First-principles data

crystal; space group; functional; remark; formation energy per atom [eV/atom]; measured
monoclinic KNaLi4Ag2I8; Cm; DFT (LDA); -; -1.2; -
Al6B2N2AsP5; P1; DFT-r2SCAN; -; -0.5; -
tetragonal tantalum niobium carbide (Ta4NbC4); I4/m; DFT (LDA); doubtful: it includes the strain energy of another functional's geometry; -0.7; -
ZrTe2; C2/m; r²SCAN+SOC; doubtful: it includes the strain energy of another functional's geometry; -1.0; ZrTe2 (P-3m1): formation enthalpy -294.1 kJ/mol, or -1.016 eV/atom (powder, 298.15 K, fluorine combustion calorimetry)
tetragonal yttrium hafnium carbide (Y4HfC5); I4/m; PET-OMat-S (machine-learned potential); -; -0.2; -
trigonal intermetallic CsNa4LiBi2; P3m1; PBEsol+SOC; doubtful: it includes the strain energy of another functional's geometry; -0.3; -
rhombohedral CdHg3Se3S; R3m; DFT-r2SCAN; -; -0.4; -
monoclinic intermetallic Mg3Y4Co2; P2/m; optB88-vdW; doubtful: it includes the strain energy of another functional's geometry; -0.2; -
tetragonal lutetium bismuth oxide (LuBiO4); I4_1/a; DFT-PBEsol; -; -2.0; -
tetragonal gallium telluride (Ga2Te5); I4/m; DFT (LDA); -; -0.2; -
trigonal intermetallic RhPd2In6; P-3m1; DFT-PBEsol; -; -0.4; -
hexagonal Na3Sr3AsSb2; P-62m; DFT-r2SCAN; -; -1.0; -